First-principles data

hybrid DFT (HSE06) run on ordered InP₀.₂As₀.₈ (I4/mmm, no. 139), (001) slab, t_film = 14.0 Å (remark: doubtful: it includes the strain energy of another functional's geometry) finished: specific surface energy = 0.34 J/m²
hybrid DFT (HSE06) run on NiPt₄RuGe₄ (Amm2, no. 38), neutral V_Ge (next to 6 Pt and 1 Ru), calculated in a cell of 30 atoms finished: DOS within ~0.4 eV of EF = 0.354 states/eV per atom
hybrid DFT (HSE06) run on CoNi2Zn (R-3m), (10-10) surface, 5.8 Å film finished: DOS within ~0.2 eV of EF = 0.318 states/eV per atom, spin polarization ratio near the Fermi energy = -13.70 %, largest local magnetic moment (spin contribution) = 2.270 μ_B
hybrid DFT (HSE06) run on SnPd₂Tb (Fm3̄m, no. 225), (110) slab, t_film = 9.5 Å finished: magnetic moment per atom = 1.59 μ_B/atom
DFT (LDA) run on Mo5Ge3C (P63/mcm), neutral Ge vacancy, 36-atom cell finished: DOS within ~0.4 eV of EF = 0.784 states/eV per atom
BEEF-vdW run on CuIrHfSc (F4̄3m, no. 216) finished: calculated bandgap energy = 0.00 eV
hybrid DFT (HSE06) run on Sr6NbO8 (I4/mmm), S substituting for O (6-fold site), 1 in 16 finished: DOS within ~0.4 eV of EF = 0.246 states/eV per atom
hybrid DFT (HSE06) run on BaAgAsTe3 (P21/m), (110) surface, 7.8 Å film finished: calculated bandgap energy = 1.39 eV
DFT-PBEsol run on bismuth selenobromide (BiSeBr), As_Se in a sheet, sublattice concentration 1/12 (remark: doubtful) finished: ionization energy = 5.96 eV
DFT (LDA) run on ordered Mg₀.₄Cd₀.₆Te (Cm, no. 8) finished: calculated widest gap in the density of states around EF = 1.096 eV, calculated highest occupied to lowest unoccupied eigenvalue gap = 1.096 eV; vs experiment: Mg0.4Cd0.6Te (alloy, F-43m): band gap 2.35 eV (film, 5 K)
DFT-PBEsol run on NiRh₅, (110)-oriented film, ~8 Å slab cut parallel to {100} of the cubic parent structure, with Co occupying the outermost Ni sites finished: mean NN distance = 2.544 angstrom, thickness between the outermost atoms = 5.565 angstrom, separation between a replacement atom and the closest atom in the rest of the thin film = 2.459 angstrom
DFT (r2SCAN) run on La2Au3Ag (Fmmm), In substituting for Au (site 1 of 2), 1 in 18 (remark: doubtful) finished: ΔE_sub = 0.13 eV
MGGAC run on KNaWO2F4 (P4/nmm), N substituting for O (site 1 of 2), 25% N finished: calculated highest occupied to lowest unoccupied eigenvalue gap = 1.580 eV
DFT (LDA) run on MgHgSe2 (Cm), (010) surface, 8.6 Å film finished: calculated min. direct gap = 1.571 eV
hybrid DFT (HSE06) run on Al₈Zr₃Y (R3m, no. 160) finished: DOS within ~0.4 eV of EF = 0.303 states/eV per atom
hybrid DFT (HSE06) run on MgCuO2 (Cmme), Ag substituting for Cu, 1 in 8 (remark: doubtful: the cells may differ in a second way, such as a distortion that only some of them made, so their differences needn't come from the stated change) finished: ΔE_sub = 1.35 eV
r²SCAN+rVV10 run on PtSnTiSe₆ (P312, no. 149), free-standing 2D crystal, layer count 2 finished: calculated bandgap energy = 0.58 eV
hybrid DFT (HSE06) run on AlNaSe₂ (C2/c, no. 15), (010) slab, t_film = 8.8 Å finished: specific surface energy = 0.11 J/m²
rVV10 run on β-TeI (C2/m), Bi substituting for Te (5-fold site), 1 in 12 finished: ΔE_sub = -0.12 eV
HISS run on PdMnO₄ (C2/m, no. 12), free-standing 2D crystal, layer count 1 (remark: not the ground state) finished: calculated bandgap energy = 3.99 eV
hybrid DFT (HSE06) run on ordered AlP₀.₄Sb₀.₆ (I4̄m2, no. 119) finished: calculated widest gap in the density of states around EF = 1.293 eV, calculated highest occupied to lowest unoccupied eigenvalue gap = 1.293 eV
hybrid DFT (HSE06) run on TaTiO₄, (010)-oriented film, around 11 Å in thickness, indices relative to the ordered structure's axes, outermost O exchanged for Se (remark: doubtful) finished: calculated bandgap energy = 1.37 eV
DFT-PBEsol run on Sc₅AsSe₅ (C2/m, no. 12) finished: Debye temperature derived from elastic moduli = 379.2 K
DFT (r2SCAN) run on ZnBa₂ (I4/mcm, no. 140), (101) slab, t_film = 13.7 Å finished: E_vac − EF = 2.41 eV